formula	symmetry	case	experiment	functional	remark	result
Ge4Ga4Bi4Se3S	P3m1	-	-	vdW-DF-cx	doubtful: it includes the strain energy of another functional's geometry	GeGaBiSe–GeGaBiS mixing energy (P3m1 endmembers as reference) -0.738 meV per atom
AgAu$_2$SrZn$_2$ (10-10) surface	P-3m1	15.4 Å thin film	-	MS-B86bl	-	D(E) averaged from about 0.2 eV below to about 0.2 eV above E$_F$ 0.365 states/eV per atom
NbW3S6Se2	P3m1	neutral Nb vacancy, 48-atom cell	-	r²SCAN+D3(BJ)	-	D(E) averaged from about 0.4 eV below to about 0.4 eV above E$_F$ 0.147 states/eV per atom
Pt$_2$Ta$_3$V$_3$	R32	-	-	r2SCAN	-	computed energy gap 0.0 eV
Ba$_2$InPt$_4$Sn	P-3m1	-	-	PBEsol	-	average volume per atom 25 Å^3/atom
Ba2UCoO6	Fm-3m	-	-	PBEsol	doubtful	D(E) averaged from about 0.4 eV below to about 0.4 eV above E$_F$ 0.498 states/eV per atom; spin polarisation near the Fermi level -63.15 %
LaMnNSi	P4/nmm	Fe-for-Mn substitution (Fe$_{\mathrm{Mn}}$), 1 in every 8 substituted	-	HSE06	doubtful: it includes the strain energy of another functional's geometry	substitution energy E$_{sub}$ -0.7 eV
K2NiF4-type Ca2SiO4	I4/mmm	Pt substituting for Ca, 1 in 10	-	MS0	-	net spin magnetization integrated over the cell 2 Bohr magnetons; largest local spin magnetic moment μ$_{spin}$ 1.300 Bohr magnetons
cubic CTi	-	Rh-for-Ti substitution (Rh$_{\mathrm{Ti}}$), 1 in every 16 substituted	-	PBEsol	-	a-axis length 4.291 Å; mean dopant–neighbour distance over the 6 closest atoms 2.169 Å; ΔV$_{atom}$/V$_{atom}$ -0.173 %
double perovskite CaO$_6$Sr$_2$W	P2$_1$/c	Ba-for-Sr substitution (Ba$_{\mathrm{Sr}}$), 1 in every 8 substituted	undoped CaO6Sr2W (double perovskite, P21/c): band gap 3.51 eV (powder, optical gap quoted from earlier work)	PBEsol	-	computed largest gap near E$_F$ 3.137 eV; computed energy of the lowest unoccupied state relative to the highest occupied state 3.137 eV
Co$_5$CuGa$_4$ (110) surface	P4/mmm	8.0 Å thin film	-	r2SCAN	doubtful	workfunction 4.5 eV
ordered TiTa$_{0.5}$Nb$_{0.5}$C$_2$	I4/mmm	Si-for-C substitution (Si$_{\mathrm{C}}$) (next to 2 Nb, 2 Ta and 2 Ti), 1 in every 16 substituted	-	MS1	doubtful: it includes the strain energy of another functional's geometry	substitution energy E$_{sub}$ 4.0 eV
ordered Mg$_{0.2}$Zn$_{0.8}$S$_{0.8}$Se$_{0.2}$ (100) surface	Imm2	5.8 Å thin film	-	PBEsol	-	surface energy 0.6 J/m2
YNi2CuGa4	R-3m	(11-20) surface, 6.1 Å film	-	HSE06	doubtful: it includes the strain energy of another functional's geometry	surface energy 1.2 J/m2
NiSe	P-3m1	ultrathin sheet, 4 layers thick	-	r²SCAN+rVV10	-	workfunction 4.8 eV
ordered Mg$_{0.75}$Cd$_{0.25}$O	Pmn2$_1$	-	-	PBEsol	-	computed largest gap near E$_F$ 2.175 eV; computed energy of the lowest unoccupied state relative to the highest occupied state 2.175 eV
CsKAs3	Fmmm	-	-	r2SCAN	-	average volume per atom 36 Å^3/atom
Mg4La4Bi3SbO2	Amm2	-	-	HSE06	-	average volume per atom 24 Å^3/atom
BeBr$_3$Cs (010) surface	Cmc2$_1$	21.4 Å thin film	-	PBEsol	doubtful: the cells may differ in a second way, such as a distortion that only some of them made, so their differences needn't come from the stated change	ionization energy 6.4 eV
AsNbO4	P-1	sheet, 1 layer	-	rVV10	-	E$_{form}$ -2.1 eV per atom
Al$_3$GeSc$_2$Si	Cm	-	-	SevenNet-0 (machine-learned potential)	-	G$_H$ 25.41 GPa; aggregate Young's modulus Y (VRH) 69.45 GPa; maximum zone-centre phonon frequency ω$_{max}$ of the modelled cell 316.3 cm^-1; Sc$_2$Al$_3$Ge$_2$–Sc$_2$Al$_3$Si$_2$ mixing energy (C2/m endmembers as reference) 4.376 meV per atom; Poisson's ratio ν$_H$ in the Hill approximation 0.366; longitudinal sound speed in the polycrystalline material 5.762 km/s
Ti6AlPb	P-3m1	-	-	PBEsol	-	D(E) averaged from about 0.4 eV below to about 0.4 eV above E$_F$ 1.129 states/eV per atom; maximum zone-centre phonon frequency ω$_{max}$ of the modelled cell 300.6 cm^-1
NPdTi$_2$	P6$_3$/mmc	-	-	PET-MAD-S 1.6 (machine-learned potential)	-	G$_H$ 73.18 GPa; aggregate Young's modulus Y (VRH) 194.3 GPa; elastic constant C$_{11}$ 306.4 GPa; elastic constant C$_{12}$ 112.2 GPa; elastic constant C$_{13}$ 131.6 GPa; elastic constant C$_{33}$ 332.9 GPa
Ag$_2$CuSn (100) surface	Pmmn	6.9 Å thin film	-	PET-OMat-S (machine-learned potential)	-	surface energy 0.7 J/m2
ordered Hf$_{0.4}$Zr$_{0.6}$N	I4/mmm	-	-	r2SCAN	-	E$_{form}$ -1.9 eV per atom
BaMgS$_2$ (001) surface	Pnma	13.8 Å thin film	-	rev-vdW-DF2	doubtful: it includes the strain energy of another functional's geometry	surface energy 0.7 J/m2
CuGaIrV	F-43m	-	-	PET-OMat-S (machine-learned potential)	without LO-TO splitting	highest Γ-point phonon frequency 204 cm^-1
Cl$_4$Pa	I4$_1$/amd	-	-	LDA+SOC	-	net spin moment 0.1 Bohr magnetons per atom
Mo$_5$W$_4$Zr (110) surface	P4/mmm	8.9 Å thin film	-	vdW-DF3-opt2	-	workfunction 4.8 eV
AlAu$_2$Pd$_3$ (010) surface	Cmmm	12.4 Å thin film	-	LDA	-	D(E) averaged from about 0.2 eV below to about 0.2 eV above E$_F$ 0.285 states/eV per atom
AlHfNiPd (11-20) surface	P-6m2	4.1 Å thin film	-	r2SCAN	-	average nearest-neighbor distance 2.492 Å; film thickness t from the outermost nuclear positions 2.392 Å; minimum distance between any two atoms 2.414 Å
ordered Ga$_{0.75}$Al$_{0.25}$N	Fmm2	Sn-for-Al substitution (Sn$_{\mathrm{Al}}$), 1 in every 4 substituted	Ga0.75Al0.25N (alloy): optical gap 4.2 eV (film, nanostructure, 10 K, approximate absorption edge, waveguide layer in GaN quantum dot heterostructure, photoluminescence excitation)	PBEsol	-	computed largest gap near E$_F$ 1.747 eV; computed energy of the lowest unoccupied state relative to the highest occupied state 0.000 eV